Formula & Space group & System & Functional & Remark & Result & experiment \\
\hline
LuCoC & No. 131 & - & DFT (r2SCAN) & - & density 9.54 g/cm3; DOS at E$_{F}$ 0.39 per eV per atom & - \\
Na$_{3}$Lu$_{4}$Ti$_{2}$O$_{8}$ & No. 166 & - & DFT (r2SCAN) & - & magnetic moment 0.00 μ_B/atom & - \\
LiHf$_{2}$Al$_{3}$ & No. 166 & - & DFT (r2SCAN) & - & highest magnetic moment on any atom 0.36 μB; μ_0M_s 0.00 T; spin polarization ratio at the Fermi energy (absolute value) 0.0 %; energy advantage of parallel spin alignment over the best alternative arrangement -1 meV per magnetic atom & - \\
LaSc(BO$_{3}$)$_{2}$ & No. 163 & - & DFT (PBE) & - & volume per atom 12.1 Å3/atom & - \\
BaLaMnO$_{4}$ & No. 107 & double counting: following, kelvin: 600 & PBEsol+DMFT at 600 K, paramagnetic & - & computed paramagnetic-phase band gap from dynamical mean-field theory 0.6 eV; maximum persistent local moment μ$_{loc}$ (one Cartesian component, paramagnetic DMFT) 3.9 μB; maximum instantaneous local moment along a single axis (DMFT) 3.95 μB & - \\
Sc$_{3}$NiAl$_{3}$B$_{2}$ & No. 189 & - & DFT (r2SCAN) & - & ΔH$_{f}$ -0.64 eV/atom & - \\
In$_{17}$Mo$_{4}$S$_{32}$ & No. 160 & - & DFT (r2SCAN) & - & ΔH$_{f}$ -0.78 eV/atom & - \\
EuIr2GeAs & P4/nmm & - & DFT (r2SCAN) & - & ΔH$_{f}$ -0.72 eV/atom & - \\
Ti2MnPtSb2 & R3m & - & DFT (r2SCAN) & - & density 8.48 g/cm3; energy relative to competing phases 8 meV per atom; atomisation energy per atom 4.53 eV/atom; DOS at E$_{F}$ 0.31 per eV per atom & - \\
MgMnSiO4 & Pnma & - & r²SCAN+U & - & magnetic moment 0.00 μ_B/atom & - \\
EuMn$_{2}$P$_{2}$ & No. 164 & - & DFT (r2SCAN) & - & volume per atom 19.9 Å3/atom & - \\
KMn$_{4}$AsS$_{3}$ & No. 38 & - & DFT (r2SCAN) & - & computed min. direct gap 1.28 eV & - \\
BaAl3Ge & I4mm & - & r²SCAN+rVV10 & - & volume per atom 22.8 Å3/atom & - \\
ZrTe$_{3}$I$_{2}$O$_{18}$ & No. 147 & - & hybrid DFT (HSE06) & - & computed energy band gap 2.66 eV & - \\
CaTc2Si2 & I4/mmm & - & DFT (r2SCAN) & - & magnetic moment 0.00 μ_B/atom & - \\
CsAlTiO$_{4}$ & No. 216 & - & hybrid DFT (HSE06) & - & computed energy band gap 6.05 eV & - \\
Bi$_{2}$Th$_{3}$O$_{7}$Se$_{2}$ & No. 129 & - & r²SCAN+rVV10 & - & magnetic moment 0.00 μ_B/atom & - \\
NaIn$_{4}$Br$_{5}$ & No. 38 & - & G0W0 with the Wannier-Mott model (from r²SCAN) & - & lowest direct excitonic transition energy from G₀W₀ and the Bethe–Salpeter equation 2.61 eV & - \\
Ba3SrB8O16 & P2/c & - & r²SCAN+rVV10 & - & computed energy band gap 5.31 eV & - \\
HoZn$_{2}$ & No. 74 & - & DFT (PBE) & 4f moments left out & magnetic moment 0.00 μ_B/atom & - \\
ScMgOsSn & No. 216 & - & DFT (r2SCAN) & - & ΔH$_{f}$ -0.13 eV/atom & - \\
half-Heusler LuNiSb & - & - & hybrid DFT (HSE06) & - & computed energy band gap 0.35 eV & - \\
HgZrF6 & I41/amd & - & DFT (r2SCAN) & - & density 6.45 g/cm3; energy relative to competing phases 67 meV per atom; atomisation energy per atom 4.51 eV/atom & - \\
BaBe$_{2}$Si$_{2}$O$_{7}$ & No. 5 & - & DFT (r2SCAN) & - & volume per atom 11.2 Å3/atom & BaBe2Si2O7 (Pmn21): volume = 11.17 Å³/atom (diffraction) \\